| crystal | symmetry | case | functional | result | experiment |
|---|---|---|---|---|---|
| Ca2PbCl6 | No. 162 | (0001) in-plane biaxial strain of +1.5%, no out-of-plane cell relaxation | HSE06+D3 | calculated minimum direct band gap 5.083 eV; ΔE vs. the undeformed cell 1.916 meV per atom; mean in-plane normal stress in the tension-positive convention 0.837 GPa | - |
| TeSe2 | No. 164 | - | EV93 | calculated minimum direct band gap 0.254 eV | - |
| Na3SbSe4 | I-43m | on the lattice of Na3SbS4 | HSE06 | calculated minimum direct band gap 1.610 eV | - |
| Mg3STe2 | No. 44 | - | GW (G0W0 from r2SCAN) | calculated minimum direct band gap 3.723 eV | - |
| CdZnGeSe4 | No. 82 | -3% (001) biaxial strain | r2SCAN0 | calculated minimum direct band gap 2.752 eV | - |
| InSeCl | No. 59 | in the ScSeCl lattice | r2SCAN50 | calculated minimum direct band gap 3.999 eV; median optical transition energy 9.129 eV | - |
| CdHfN2 | No. 141 | - | r2SCAN+rVV10 | calculated minimum direct band gap 2.077 eV | - |
| PbTeWO6 | No. 143 | - | r²SCAN | calculated minimum direct band gap 3.243 eV | - |
| Zr2SnSSe5 | P3m1 | - | LDA | calculated minimum direct band gap 0.880 eV | - |
| 36H-SiC | - | +0.5% (0001) biaxial strain | HISS | calculated minimum direct band gap 4.540 eV | unstrained SiC (3C, F-43m): smallest direct gap 6.0 eV (298 K) |
| zinc-blende ZnTe | - | - | r2SCAN+D3(BJ) | calculated minimum direct band gap 1.798 eV | band gap 2.25 eV (cubic, 300 K) |
| SnCl3F3Si | C2/m | - | DD-r2SCANH | calculated minimum direct band gap 6.627 eV | - |
| Sr2SH2 | No. 164 | sheared by +2.25% between the [1-100] and [0001] axes | r²SCAN | calculated minimum direct band gap 3.387 eV | - |
| Y3Ta2N5O2 | No. 139 | under 10 GPa | HSE06 | calculated minimum direct band gap 1.339 eV | - |
| Sc2S3 | No. 70 | +1.6% strain along the [001] axis, no transverse cell relaxation | LDA | calculated minimum direct band gap 0.916 eV | Sc2S3 (Fddd): optical gap 2.53 eV (at an unstated temperature, by diffuse reflectance, on a powder) |
| coesite (SiO2) | - | +2% (100) biaxial strain | HSE06 | calculated minimum direct band gap 7.494 eV; median optical transition energy 15.47 eV | unstrained SiO2 (P42/mnm): optical gap 8.75 eV (single crystal, 290 K, optical absorption threshold) |
| Pb4Ga4GeS12 | P-421c | - | evGW0@PBEsol | calculated minimum direct band gap 3.206 eV | band gap 2.35 eV (optical spectrum) |
| Sr3NbN3 | Cmcm | - | DD-PBE0 | calculated minimum direct band gap 1.789 eV | - |
| Li2SnF6 | No. 150 | - | GW (G0W0 from r2SCAN) | calculated minimum direct band gap 10.15 eV | - |
| BaSnO3 | No. 148 | - | r²SCAN | calculated minimum direct band gap 3.812 eV | BaSnO3 (cubic perovskite, Pm-3m): smallest direct gap 3.1 eV (single crystal, optical transmission) |
| C2H8ZnN2O4Te2 | No. 14 | under 8 GPa | r2SCAN+rVV10 | calculated minimum direct band gap 2.287 eV | - |
| Ca8BiSbTe4Br2 | No. 21 | - | CAM-B3LYP | calculated minimum direct band gap 3.736 eV | - |
| Li3AgLu4Se8 | P-3m1 | - | r²SCAN | calculated minimum direct band gap 1.690 eV | - |
| HgZn4S3Se2 | Imm2 | - | LDA | calculated minimum direct band gap 0.794 eV | - |
| K2Se5 | No. 12 | - | AM05 | calculated minimum direct band gap 1.124 eV | - |
| C10H6O6 | No. 15 | under 0.5 GPa | r2SCAN+D4 | calculated minimum direct band gap 2.504 eV | - |
| Rb3AuGe4 | No. 59 | - | r²SCAN | calculated minimum direct band gap 1.243 eV | - |
| C6H6N2O2Te | No. 2 | under 1.5 GPa | DSH | calculated minimum direct band gap 3.917 eV | - |
| C8H6Se2 | No. 14 | in the C8H6S2 lattice | r2SCAN+D3(BJ) | calculated minimum direct band gap 2.497 eV | - |
| Ba2SnTiO6 | Fm-3m | on the lattice of Pb2SnTiO6 | HSE06 | calculated minimum direct band gap 4.908 eV | - |
| RbTlSc2S4 | P-6m2 | - | HSE06 | calculated minimum direct band gap 3.235 eV | - |
| cubic SrTiO3 | No. 221 | sheared by +3% between the [001] and [110] axes | HSE06 | calculated minimum direct band gap 3.558 eV; direction-averaged hole mass mh (harmonic mean) 1.099 m0; median optical transition energy 8.618 eV; ΔE vs. the undeformed cell 4.206 meV per atom; shear component of the stress tensor 3.797 GPa | unstrained SrTiO3 (cubic perovskite, Pm-3m): smallest direct gap 3.75 eV (Γ-Γ) |